Computed values

According to DFT-LDA, thortveitite-type scandium disilicate (-1.5% biaxial strain in the (100) plane) has a volume of 11 Å³ per atom. In the lab, unstrained Sc2Si2O7 (C2/m) shows a volume of 11.47 Å³/atom (diffraction).
At the SCAN level, Al4MgSr (P6/mmm) (+1% uniaxial strain along [11-20]) shows a volume of 22 Å³ per atom.
At the non-SCC DFTB (tight binding) level, moganite (silica) (C2/c) shows a volume of 13 Å³ per atom. When it is measured, the volume is 12.67 Å³/atom (298 K, diffraction).
At the DFT (PBEsol) level, YTeF (Cmcm) shows a volume of 24 Å³ per atom.
According to MACE-MPA-0 (machine-learned potential), SnHfCa2O6 (C2/m) has a volume of 13 Å³ per atom.
At the rVV10 level, Bi4Sb2Se3 (P-3m1) shows a volume of 32 Å³ per atom.
According to r2SCAN meta-GGA, Ni3Sn (P63/mmc) (+0.8% biaxial strain in the (0001) plane) has a volume of 13 Å³ per atom. Measurements on unstrained Ni3Sn (P63/mmc) find a volume of 12.89 Å³/atom (diffraction).
According to r2SCAN+SOC, Lu3SeS2 (P-3m1) has a volume of 20 Å³ per atom.
At the AM05 level, wurtzite AlP (P63mc) (-1.6% biaxial strain in the (0001) plane) shows a volume of 20 Å³ per atom.
At the MACE-MPA-0 (machine-learned potential) level, Al2In3P2As3 (Imm2) shows a volume of 26 Å³ per atom.
At the BLYP level, 2H-CuYO2 (P63/mmc) (+1% biaxial strain in the (0001) plane) shows a volume of 16 Å³ per atom.
According to DFT-LDA, BiBa2KO5 (Immm) has a volume of 18 Å³ per atom.
According to PET-MAD-S 1.6+D3(BJ) (machine-learned potential), ordered Zr0.75Ti0.25F2 (R3m) has a volume of 13 Å³ per atom.
At the PET-MAD-S 1.6 (machine-learned potential) level, BaMgAlSn2 (I-4m2) shows a volume of 28 Å³ per atom.
At the SCAN+rVV10 level, GeSbSe3 (R3m) shows a volume of 25 Å³ per atom.
At the r2SCAN+rVV10 level, KCoO2 (P4/nmm) (remark: not the ground state) shows a volume of 14 Å³ per atom. In the lab, it shows a volume of 14.36 Å³/atom (diffraction).
At the DFT (PBEsol) level, Li2NaAs (R3m) shows a volume of 21 Å³ per atom.
At the optB86b-vdW level, Li3Zn (P-6m2) shows a volume of 17 Å³ per atom.
At the HSE06 hybrid DFT level, chalcopyrite MgSiAs2 (I-42d) (-3% biaxial strain in the (001) plane) shows a volume of 23 Å³ per atom.
According to PET-OMAD-S (machine-learned potential), AlGa2BN4 (R3m) has a volume of 10 Å³ per atom.
At the SCAN+rVV10 level, MgHgS2 (R-3m) shows a volume of 24 Å³ per atom.
According to r2SCAN+D3(BJ)-ATM, SnCaN2 (I-42d) has a volume of 16 Å³ per atom.
According to r2SCAN meta-GGA, rock-salt ZrN (Fm-3m) (+1.5% biaxial strain in the (111) plane) has a volume of 12 Å³ per atom. Experiment gives unstrained ZrN (Fm-3m) a volume of 11.99 Å³/atom (diffraction).
According to DFT (PBEsol), TiCdLi2O4 (I-4) has a volume of 12 Å³ per atom.
At the MACE-MPA-0+D3(BJ) (machine-learned potential) level, Sc2AsPS8 (P1) shows a volume of 21 Å³ per atom.
At the DFT-LDA level, PtPdAgAl (P4mm) shows a volume of 14 Å³ per atom.
According to r2SCAN+D3(BJ), Al3GaTeSe2S (Pm) has a volume of 26 Å³ per atom.
At the DFT-LDA level, AlIn2As3 (P-3m1) shows a volume of 21 Å³ per atom.
At the SevenNet-0+D3(BJ) (machine-learned potential) level, W2S3Te (P1) shows a volume of 19 Å³ per atom.
According to TM, HfAg2 (P6/mmm) has a volume of 18 Å³ per atom.
According to PET-OMat-S+D3(BJ) (machine-learned potential), Zr2HfS4Se2 (P-3m1) has a volume of 23 Å³ per atom.
According to DFT-LDA, alpha-ditungsten carbide (P-3m1) has a volume of 12 Å³ per atom.